DFT results

crystal, symmetry, case, theory, atomic volume [A^3/atom], lab value
Ga-Li compound Ga3Li, "Pm-3m, no. 221", -1.6% biaxial strain in the (111) plane, PET-OMAD-S (machine-learned potential), 15.7, -
anti-rutile dititanium nitride, -, -3% uniaxial strain along [100], PBE, 12.3, unstrained Ti2N (P42/mnm): volume 12.37 Å³/atom (diffraction)
Ti-Pd-Ag-Ga compound TiPdAgGa, "F-43m, no. 216", -, PBEsol, 15.2, -
GeMg2O6Si, "R3, no. 146", -, rigid-ion Morse (force field), 9.6, -
bismuth antimonide (Bi3Sb), "Pm, no. 6", -, PET-OMat-S (machine-learned potential), 35.6, -
GeSbScTe4, "R3m, no. 160", -1.6% biaxial strain in the (0001) plane, LDA, 28.1, -
cesium manganese nickel iodide (Cs2MnNiI6), "P-3m1, no. 164", -, PET-OMat-S (machine-learned potential), 41.0, -
La-Pb compound La3Pb, "Pm-3m, no. 221", -, PBE+D3(BJ), 31.3, -
SrPbSn2O6, I-42m, -1% uniaxial strain along [110], SevenNet-0 (machine-learned potential), 13.8, -
ordered In0.5Al0.5N, "P3m1, no. 156", -0.5% biaxial strain in the (0001) plane, SevenNet-0 (machine-learned potential), 13.2, -
AgReO4, I41/a, -, WC, 13.5, "volume 14.18 Å³/atom (297 K, diffraction)"
GeSi2, "P-3m1, no. 164", -, MACE-MPA-0 (machine-learned potential), 21.3, -